formula	space group	method	average volume per atom [Å³/atom]	expt.
ilmenite-type LiTaO3	R-3	DFT-PBE	11.6	LiTaO3 (R3c): volume 10.56 Å³/atom (diffraction)
antifluorite Na$_2$Te	-	PET-OMat-S (machine-learned potential)	32.9	volume 32.42 Å³/atom (diffraction)
Pb4Te2SSe	Pmmm	DFT-PBEsol	30.5	-
Mg$_3$ZnO$_4$	No. 221	MACE-MPA-0 (machine-learned potential)	9.8	-
L12 Ni3Fe	Pm-3m	DFT-PBEsol	10.6	volume 11.14 Å³/atom (diffraction)
CsRbSnBr$_6$	No. 216	DFT (LDA)	31.8	-
HfZrN$_2$	No. 187	PET-MAD-S 1.6 (machine-learned potential)	11.8	-
NaAg2NbTe4	Fmm2	DFT (LDA)	32.5	-
Ta3In	Fm-3m	DFT-PBE	18.9	-
ScAl$_3$N$_4$	No. 221	DFT (r2SCAN)	9.2	-
Mg$_2$ZrO$_4$	No. 122	DFT (r2SCAN)	13.5	-
CoIr$_3$C	No. 123	PET-OMat-S (machine-learned potential)	12.6	-